Computed values

At the PBE+D3 level, AlInAsSb in P3m1 (remark: doubtful: so small a gap may close between the k-points) shows a theoretical band gap of 0.02 eV. At the LDA level, TiCl2 in P-3m1 (at 1 GPa) shows a cell volume per atom of 17.4 A^3/atom. According to r²SCAN, C15 Pt2Na (remark: doubtful) has a density of states within about 0.2 eV of the Fermi energy of 0.373 states/eV per atom. At the PBEsol level, NbHf3O8 in P-4m2 shows a D_calc of 9.813 g/cm³, an average nearest-neighbor distance ⟨dNN⟩ of 2.052 Å, an a-axis length of 3.548 Å, a lattice constant c of 10.17 Å and a ⟨dNN⟩ (Nb site, 4-fold coordination) of 2.038 Å. At the r²SCAN level, Cd2STe in R-3m shows a density of states within about 0.2 eV of the Fermi energy of 0.210 states/eV per atom and an average Fermi velocity of 4.561 10⁵ m/s. At the HSE06@PBE level, Bi2STe2 in R3m shows a theoretical minimum direct energy gap of 0.965 eV. In experiments on Bi2STe2 (R-3m), the band gap is 0.22 eV (polycrystal, from the Seebeck coefficient against temperature). According to GW (G0W0@PBE), BiSeBr in Pnma (remark: doubtful: the step to a band edge, which was taken from another method's bands, may not hold here) has a theoretical band gap of 2.11 eV. Measurements on it find an optical gap of 1.54 eV (light polarised E perpendicular to c). At the PBE level, Ni5Co3B4 in Amm2 ((001) biaxial strain, ε = -1%) shows an a-axis length of 4.193 Å, a lattice constant b of 6.959 Å, a lattice constant c of 7.098 Å, a D_calc of 8.234 g/cm³, an average nearest-neighbor distance ⟨dNN⟩ of 2.069 Å and a d_min(B–first shell) of 1.957 Å. According to PBE+D3(BJ), InB5N6 in Amm2 has a cell volume per atom of 10.4 A^3/atom. At the PBEsol level, SnHfPb2O6 in P4/m ((001) biaxial strain, ε = -2.25%) shows a theoretical band gap of 2.10 eV. At the TPSS level, Si2CGe in Pmn21 ((001) biaxial strain, ε∥ = +1.5%, ε⊥ = 0) shows a density of states within about 0.2 eV of the Fermi energy of 0.108 states/eV per atom, a strain energy of 5.344 meV per atom and a direction-averaged in-plane stress σip (positive for tension) of 3.848 GPa. According to PET-OMat-S (machine-learned potential), Ga3In3NAs5 in Pm (under uniaxial strain of -0.8% in the [001] direction) has a cell volume per atom of 24.0 A^3/atom. According to SevenNet-0 (machine-learned potential), Ti2ZrSr3O9 in P-3m1 (under uniaxial strain of -1.5% in the [0001] direction) has a cell volume per atom of 13.0 A^3/atom. At the LDA level, AgNO2 in Imm2 (-1.2% uniaxial strain along [100]) shows a cell volume per atom of 12.1 A^3/atom. Measurements on unstrained AgNO2 (Imm2) find a volume of 14.10 Å³/atom (diffraction). At the PBE level, AlGa4As5 in I-4m2 shows a cell volume per atom of 23.7 A^3/atom. At the r²SCAN level, LiSiVO5 in P21/m shows a maximum spin magnetic moment on a single atom of 0.000 μB.